Simulation summary

formula & symmetry & system & method & remark & result & expt. \\
\hline
SnNbO$_3$Cl & No. 9 & - & r2SCAN meta-GGA & - & formation energy from the elements -2.14 eV per atom & - \\
sulvanite-type copper tantalum telluride & - & - & r2SCAN meta-GGA & - & atomic volume 26.5 A^3/atom & - \\
Tl4ZnCl6 & R-3c & - & r2SCAN+rVV10 & - & net magnetic moment μ 0.00 μB per atom & - \\
K3Ba3AsP2 & Imm2 & - & r2SCAN, of the electrons alone, at long wavelengths & - & double refraction 0.000; optical refractive index 2.344 & - \\
PrRhTl4Pb & P4/mmm & - & a learned potential, quasi-harmonic to first order, on a structure that the potential relaxed and DFT didn't & - & average linear thermal expansion coefficient at 300 K (machine-learning potential) 17.6 ppm/K; thermodynamic Grüneisen parameter at 300 K computed with a machine-learned interatomic potential 2.24; thermal pressure coefficient at 300 K from a machine-learning potential 3.71 MPa/K; MLIP-predicted coefficient of thermal expansion α$_a$ at 300 K 17.1 ppm/K; b-axis CTE at 300 K (ML potential) 17.1 ppm/K; MLIP-predicted c-axis CTE at 300 K 18.6 ppm/K & - \\
SrNd$_3$ON$_3$ & No. 123 & - & HSE06 hybrid DFT & 4f levels left out & theoretical smallest direct gap 0.77 eV & - \\
tellurium(IV) oxide & No. 4 & NM calculation & r2SCAN+rVV10 & - & atomic volume 15.2 A^3/atom & TeO2 (P41212): volume = 14.70 Å³/atom (diffraction) \\
rhombohedral ZnIn2S4 & R3m & - & r2SCAN meta-GGA & - & electron band mass 0.18 mₑ & - \\
CuZn$_2$AlS$_4$ & No. 82 & - & HSE06 hybrid DFT & - & net magnetic moment μ 0.00 μB per atom & - \\
BaSrNb$_2$O$_6$ & No. 225 & - & r2SCAN meta-GGA & - & mean interband contribution to Im ε between 800 and 2500 nm 0.3; volume-normalized absorption cross-section of a small spherical particle in water, averaged over λ = 700–1350 nm 52.9 μm² per μm³; volume-normalized absorption cross-section of a small spherical particle in water, averaged over λ = 400–700 nm 10.4 μm² per μm³ & - \\
NbBe & No. 63 & - & DFT (PBEsol) & - & temperature coefficient of the phonon-limited resistivity at 300 K 0.39 % per K & - \\
Ca$_2$Pd$_2$Ge & No. 43 & - & r2SCAN meta-GGA & - & mass per unit volume 5.67 g/cm3; cohesive energy (E$_{coh}$) 4.07 eV per atom; electronic DOS g(E$_F$) 0.228 per eV per atom & - \\
NaZnInTe$_3$ & No. 4 & - & r2SCAN meta-GGA & - & mass per unit volume 4.64 g/cm3; E$_{compound}$ − E$_{competing}$ phases 24 meV per atom; cohesive energy (E$_{coh}$) 2.63 eV per atom & - \\
Pt$_2$H & No. 8 & NM calculation & r2SCAN+rVV10 & - & atomic volume 11.9 A^3/atom & - \\
CaPdSn & No. 62 & - & r2SCAN meta-GGA & - & flat-surface absorptance averaged over the solar spectrum 42 %; Q$_{LSP}$ (−ε′/ε″) at 633 nm 0.18; optical reflectivity at a wavelength of 633 nm 53 %; visible light transmittance of a film 10 nm thick 37 % & - \\
AlRhO$_3$ & No. 160 & - & r2SCAN meta-GGA & - & mass per unit volume 6.01 g/cm3; E$_{compound}$ − E$_{competing}$ phases 0 meV per atom; cohesive energy (E$_{coh}$) 5.61 eV per atom & - \\
GaSCl & No. 62 & - & HSE06 hybrid DFT & - & theoretical smallest direct gap 3.90 eV & - \\
YAgS$_2$ & No. 113 & - & r2SCAN meta-GGA & - & ε$_{elec}$ from r2SCAN 6.99 & - \\
Li$_6$SiAs & No. 123 & - & r2SCAN+rVV10 & - & theoretical E$_g$ 0.00 eV & - \\
Pd$_4$PbAs$_3$ & No. 44 & - & r2SCAN meta-GGA & - & flat-surface absorptance averaged over the solar spectrum 37 %; Q$_{LSP}$ (−ε′/ε″) at 633 nm 0.28; optical reflectivity at a wavelength of 633 nm 61 %; visible light transmittance of a film 10 nm thick 24 %; 633 nm reflectivity contrast between light polarizations 11 points; second-highest principal plasma energy divided by the highest 0.69 & - \\
Ba2AgAuP2 & P-6m2 & - & HSE06 hybrid DFT & - & theoretical smallest direct gap 0.12 eV & - \\
LiHCl2 & Pnnm & - & HSE06 hybrid DFT & - & theoretical smallest direct gap 7.62 eV & - \\
Rb3CuAg2P2 & C2/m & temperature: 300 & r2SCAN meta-GGA & - & maximum directional lattice thermal conductivity at 300 K from the Boltzmann transport equation with r2SCAN 0.89 W/(m K); κ$_{lat}$ along the lowest-conductivity axis (T = 300 K, BTE, r²SCAN) 0.78 W/(m K); κ$_L$,max/κ$_L$,min at 300 K (r2SCAN, BTE) 1.13; r2SCAN-BTE orientationally averaged lattice thermal conductivity at 300 K in the isotopically pure limit 0.85 W/(m K); mean fractional phonon linewidth ⟨Γ/ω⟩ at T = 300 K from r²SCAN 3.8 %; off-diagonal share of κ$_{lat}$ at 300 K with the r2SCAN meta-GGA 15 % & - \\
GeSi$_4$Te$_2$ & No. 166 & - & r2SCAN meta-GGA & - & formation energy from the elements 0.10 eV per atom & - \\